Simulation summary

Crystal; Space group; Case; measured; Theory; Remark; Result
nadorite (ClO2PbSb); -; -; -; r²SCAN+rVV10; -; K0 62 GPa
rhombohedral Fe3Mg3O8; R-3m; -; -; r²SCAN+U; the magnetic order is undecided; net magnetization 0.4 μ_B/atom
monoclinic potassium cyanide; P21/m; -; KCN (Fm-3m): density = 1.56 g/cm³ (given as specific gravity); DFT-r2SCAN; -; "crystal density 1.86 g/cm^3; E_coh per atom 4.77 eV/atom"
Li5GaSe4; I-42m; -; -; HSEsol; -; formation energy per atom -1.2 eV/atom
rhombohedral CoH3Mg; R-3c; double counting: following, kelvin: 600; -; PBEsol+DMFT at 600 K, paramagnetic; -; "gap in the paramagnetic DMFT spectral function 0.0 eV; m*/m_band (DMFT) 1.4; DMFT Sommerfeld coefficient per mole of formula units 3.2 mJ/(mol K²); maximum persistent local magnetic moment along one axis in the paramagnetic state (DMFT) 0.2 μ_B; largest single-axis instantaneous local moment from dynamical mean-field theory 1.22 μ_B"
monoclinic B3Ca5FO9; Cm; -; -; DFT-r2SCAN; -; electronic contribution to the dielectric constant from r2SCAN 2.79
orthorhombic As2NaPtRb; Pbcm; -; -; PBE0; -; Eg^PBE0 2.29 eV
orthorhombic BCuS3Zn; C2221; -; -; DFT-HSE06; -; computed direct gap Eg^dir 3.40 eV
rhombohedral Br3LiMn; R3c; -; -; r²SCAN+U+rVV10; -; V/N 24 Å^3/atom
orthorhombic CNb3Si; Cmcm; -; -; DFT-r2SCAN; -; net magnetization 0.0 μ_B/atom
Ba2LaBiO6; C2/m; -; band gap = 1.6 eV (optical absorption); DFT-HSE06; -; computed direct gap Eg^dir 3.76 eV
AlSCl; Pca21; -; -; DD-RSH-CAM; -; computed bandgap energy 7.1 eV
NiMnS2; P3m1; -; -; DFT-HSE06; -; computed bandgap energy 2.4 eV
YbLuBeSi2; Cmmm; -; -; DFT-r2SCAN; -; "shear elastic modulus 60.1 GPa; Young's modulus (Y) 145 GPa"
tetragonal AgCl2Cs; -; -; AgCl2Cs (Cmcm): optical gap = 4.17 eV (powder, UV-vis spectrum); rev-vdW-DF2; -; computed bandgap energy 2.2 eV
triclinic CoFe2NiSe8; P-1; -; -; r²SCAN+rVV10; -; V/N 17 Å^3/atom
K2LiGaF6; Fm-3m; -; -; DFT-HSE06; -; computed bandgap energy 8.9 eV
hexagonal bismuth selenide; P63cm; -; Bi2Se3 (R-3m): formation enthalpy = -33.9 kcal/mol (298 K, vapour pressure); r²SCAN+rVV10; -; formation energy per atom -0.3 eV/atom
hexagonal lanthanum oxysulfide; P-3m1; -; density = 5.77 g/cm³; DFT-r2SCAN; -; "crystal density 5.72 g/cm^3; energy relative to competing phases -121 meV/atom; E_coh per atom 6.76 eV/atom"
perovskite-type AgFO2Ti; -; -; -; DD-r²SCANH with spin-orbit coupling; -; computed bandgap energy 2.9 eV
double perovskite MnO6Sr2Te; P21/c; -; -; r²SCAN+U; -; formation energy per atom -2.4 eV/atom
orthorhombic Al4Fe4NiW; Pmmn; -; -; DFT-r2SCAN; -; net magnetization 0.0 μ_B/atom
monoclinic BLiO8W2; Pc; metal: Li; -; DFT-r2SCAN; -; "onset voltage of reduction relative to lithium 2.61 V; theoretical Li capacity of the first reduction plateau 31 mAh/g; oxidative decomposition voltage relative to lithium metal 3.88 V; first-step Li extraction capacity 31 mAh/g"
trigonal B3Fe4O10; P3; -; -; r²SCAN+U; -; net magnetization 0.1 μ_B/atom